First-principles data

PtSi$_2$ (space group C2/m) by r2SCAN meta-GGA => volume per atom 15.7 Å3/atom
LuMn2B6 (space group Immm) by r2SCAN meta-GGA => volume per atom 8.9 Å3/atom
NaCl$_3$ (sodium trichloride) (space group R$\bar{3}$m), -0.5% uniaxial strain along [1-100] by GGA-PBEsol => volume per atom 29.2 Å3/atom
Sc$_4$RuPd$_2$Zn (space group R$\bar{3}$m) by mBEEF => volume per atom 17.8 Å3/atom
Mg$_2$ScAu$_2$Ga$_2$ (space group R$\bar{3}$m) by GGA-PBEsol => volume per atom 18.4 Å3/atom
TaV3Co4Ge4 (space group Cc) by MACE-MPA-0 (machine-learned potential) => volume per atom 13.3 Å3/atom
Fe$_2$Co$_7$ (space group P$\bar{3}$1m) by EAM (force field) => volume per atom 11.2 Å3/atom
C$_4$H$_6$Cl$_{10}$Ge$_4$ (space group P$\bar{1}$), +1% uniaxial strain along [010] by DFT-LDA => volume per atom 17.4 Å3/atom
NbCo$_3$Si$_2$ (space group P4/mmm) by GGA-PBEsol => volume per atom 11.4 Å3/atom
BaPtGe (space group P213) by PET-OMat-S (machine-learned potential) => volume per atom 27.0 Å3/atom [observed: volume 25.59 Å³/atom (diffraction)]
MoPt$_3$Si$_5$ (space group P3m1) by PET-OMat-S (machine-learned potential) => volume per atom 16.6 Å3/atom
ZrSnSSe3 (space group Cm), -0.8% biaxial strain in the (100) plane by rVV10 => volume per atom 25.9 Å3/atom
C12H12S4 (space group P21/c), at 6 GPa by SevenNet-0+D3(BJ) (machine-learned potential) => volume per atom 8.0 Å3/atom [observed: C12H12S4 (P21/c) at ambient pressure: volume 10.66 Å³/atom (296 K, diffraction)]
C$_4$H$_7$I$_2$NSe$_2$ (space group Cc) by r2SCAN meta-GGA => volume per atom 16.4 Å3/atom
Zr$_5$Si$_2$C$_3$ (space group R$\bar{3}$m) by PET-MAD-S 1.6 (machine-learned potential) => volume per atom 15.7 Å3/atom
Cs$_3$H$_2$F (space group I4/mmm) by PBEsol+D3 => volume per atom 27.9 Å3/atom
CrPt4 (space group I4/m) by SevenNet-l3i5 (machine-learned potential) (remark: not the ground state) => volume per atom 15.1 Å3/atom
CdMoF$_6$ (space group R$\bar{3}$), +1.6% biaxial strain in the (0001) plane by r2SCAN meta-GGA => volume per atom 15.1 Å3/atom
Cu$_2$Ag$_6$In (space group Immm) by r2SCAN meta-GGA => volume per atom 16.5 Å3/atom
Ba$_2$NiAg$_3$Si$_2$ (space group P3m1), at 4 GPa by GGA-PBEsol => volume per atom 21.7 Å3/atom
NiNa2Mn2O6 (space group R3) by PET-OMat-S+D3(BJ) (machine-learned potential) => volume per atom 11.0 Å3/atom
Ge6SiC (space group P3m1) by r2SCAN meta-GGA => volume per atom 19.8 Å3/atom
CrFePt6 intermetallic (space group P4/mmm, tetragonal) by rMS-RPBEl => volume per atom 14.5 Å3/atom
Pb$_4$SSe$_2$Te (space group C2/m), +1.5% biaxial strain in the (001) plane by PET-OMAD-S (machine-learned potential) => volume per atom 29.3 Å3/atom